Simulation summary

When Cu2HgPbS4 in I-42m is calculated with HSEsol (remark: without LO-TO splitting), the highest optical phonon frequency at Γ is 329 cm-1. We ran PET-OMat-S (machine-learned potential) on HfRu4Zn2Ge in P4/mmm and found that its lowest Γ-point phonon frequency excluding acoustic modes (imaginary reported as negative) is 82.81 cm-1. We ran rVV10 on SbTeS2 in P1 and found that its lowest Γ-point phonon frequency excluding acoustic modes (imaginary reported as negative) is 40.25 cm-1. Experimentally, ZrSiS (P4/nmm) has a band gap of 0 eV (tetragonal layered, metallic, no gap). When zirconium silicon sulfide in P4/nmm is calculated with SCAN+rVV10, the calculated electronic band gap is 0.0 eV. We ran hybrid DFT (HSE06) on YAl2B2N5 in Imm2 (remark: without LO-TO splitting) and found that its highest optical phonon frequency at Γ is 944 cm-1. When SnTaNbO6 in Cm ((001) biaxial strain, ε = -1%) is calculated with hybrid DFT (HSE06), the cell volume per atom is 15 A^3/atom. We ran SevenNet-l3i5 (machine-learned potential) on Sc2CAs in P63/mmc and found that its bulk modulus is 116 GPa. Measurements on unstrained V3Ge (Pm-3n) find a volume of 13.69 Å³/atom (diffraction). We ran hybrid DFT (HSE06) on A15 V3Ge (uniaxially strained by -2.4% along [110]) and found that its cell volume per atom is 13 A^3/atom. We ran DFT (r2SCAN) on HfO2 in P42/nmc (+3% biaxial strain in the (110) plane) and found that its lattice strain Δd/d_0 of the (110) planes is -1.219 %. We ran SevenNet-0 (machine-learned potential) on CuPd2In3 in P-3m1 and found that its ΔE_f is -0.3 eV atom⁻¹. When NbPd2 in Immm (at 6 GPa) is calculated with DFT-PBEsol (remark: without LO-TO splitting), the highest optical phonon frequency at Γ is 211 cm-1. When NbAgCo4 in F-43m is calculated with PET-OMat-S (machine-learned potential), the cell volume per atom is 13 A^3/atom. When HgCd5S4Te2 in R3 is calculated with hybrid DFT (HSE06), the calculated electronic band gap is 1.1 eV. When BaScAu2 in P4/mmm is calculated with AM05, the D(E) averaged from about 0.2 eV below to about 0.2 eV above E_F is 0.844 states/eV per atom and the mean Fermi velocity ⟨v_F⟩ is 4.130 10⁵ m/s. We ran DD-r2SCANH on Cd2HfSnO6 in R3 and found that its calculated electronic band gap is 4.5 eV. We ran r2SCAN+D3(BJ)-ATM on Cs3RbPd2Te4 in C2 (at a pressure of 4 GPa) (remark: doubtful) and found that its mean electronic dielectric constant ε_∞ is 6.987 and its long-wavelength index of refraction (isotropic average) is 2.643. We ran DFT-PBEsol on Mn3AuN in P-4m2 and found that its ΔE_f is -0.3 eV atom⁻¹. When TiRh2Ga in I4/mmm is calculated with LAK, the ΔE_f is -0.9 eV atom⁻¹. We ran DFT-PBEsol on BeAl2SiN4 in I-42m and found that its lowest Γ-point phonon frequency excluding acoustic modes (imaginary reported as negative) is 366.9 cm-1, its mean electronic dielectric constant ε_∞ is 4.628, its long-wavelength index of refraction (isotropic average) is 2.151 and its Δn (n_e − n_o) is 0.000. We ran DFT (r2SCAN) on Cu2Co2PtNi in P4/mmm (+0.5% biaxial strain in the (001) plane) and found that its D(E) averaged from about 0.2 eV below to about 0.2 eV above E_F is 0.716 states/eV per atom, its DOS spin polarization near E_F is -51.86 %, its largest local magnetic moment (spin contribution) is 2.052 μ_B, its strain energy is 0.479 meV atom⁻¹ and its direction-averaged in-plane stress σ_ip (positive for tension) is 1.137 GPa. We ran DFT (LDA) on BiTlSe3 in R3m and found that its calculated electronic band gap is 0.2 eV. We ran DFT (r2SCAN) on PbSn3SeS3 in Amm2 and found that its cell volume per atom is 26 A^3/atom. When CsRbCd2P2 in P4mm (+1.6% biaxial strain in the (001) plane) is calculated with DFT (r2SCAN), the calculated electronic band gap is 0.7 eV. When FrRbAg2Te2 in P-3m1 is calculated with PET-MAD-S 1.6 (machine-learned potential), the cell volume per atom is 37 A^3/atom. We ran DFT (r2SCAN) on BaPtCu4 in P-6m2 and found that its electron-phonon resistivity at 300 K is 21 micro-ohm cm. When RbKZn2P2 in P-3m1 is calculated with revTPSS, the calculated minimum direct band gap is 0.959 eV. When RhNi3 in I4/mmm is calculated with PET-OMat-S (machine-learned potential), the bulk modulus is 200 GPa. When ZrSeH2 in R3m is calculated with hybrid DFT (HSE06), the calculated electronic band gap is 0.9 eV. When TiCu2Ni2 in I4/mmm is calculated with MACE-MPA-0 (machine-learned potential) (remark: without LO-TO splitting), the highest optical phonon frequency at Γ is 237 cm-1. We ran optB88-vdW on Cu3SbS4 in P-43m (under uniaxial strain of +2.4% in the [111] direction, other dimensions fixed) and found that its D(E) averaged from about 0.2 eV below to about 0.2 eV above E_F is 0.444 states/eV per atom, its strain energy is 3.961 meV atom⁻¹ and its longitudinal stress in uniaxial tension (+) or compression (−) is 2.469 GPa. When NbRh2Hg in I4/mmm is calculated with DFT (r2SCAN), the ΔE_f is -0.3 eV atom⁻¹. When HfPt5 in Cmmm is calculated with hybrid DFT (HSE06), the θ_D from the mean sound velocity is 281.6 K.